Ti2SrBaO6 (Fm-3m) by LDA (VWN) -> theoretical band gap 1.8 eV; vs lab value: Ba0.5Sr0.5TiO3 (alloy, Pm-3m): optical gap = 3.96 eV (film)
tetragonal rutile SnO2, +0.75% shear strain between [100] and [001] by PBE+SOC (remark: without LO-TO splitting) -> highest zone-center phonon frequency 706 cm-1; vs lab value: unstrained SnO2 (rutile, P42/mnm): highest zone-centre phonon = 779.5 cm⁻¹ (powder, 80 K, Raman spectroscopy)
CdZnO2 (P3m1), -2.25% biaxial strain in the (0001) plane by DFT (PBE) -> volume 14 Å³/atom
c-HfO2, at 6 GPa by MACE-MPA-0+D3(BJ) (machine-learned potential) -> volume 10 Å³/atom; vs lab value: HfO2 (Fm-3m) at ambient pressure: volume = 11.15 Å³/atom (diffraction)
ZrSiC2 (P3m1) by DFT-LDA -> hole mass (harmonic mean over directions) 1.157 m_e
GeSi7 (R3), +0.8% biaxial strain in the (0001) plane by PET-OMat-S (machine-learned potential) -> energy relative to the unstrained cell 1.193 meV/atom, mean in-plane stress, positive in tension 1.302 GPa
sphalerite (ZnS) by PET-MAD-S 1.6 (machine-learned potential) (remark: without LO-TO splitting) -> highest zone-center phonon frequency 277 cm-1; vs lab value: highest zone-centre phonon = 278 cm⁻¹ (at 16 K, by Raman scattering)
Zr3GeO8 (Amm2) by MACE-MPA-0+D3(BJ) (machine-learned potential) -> formation energy -3.0 eV/atom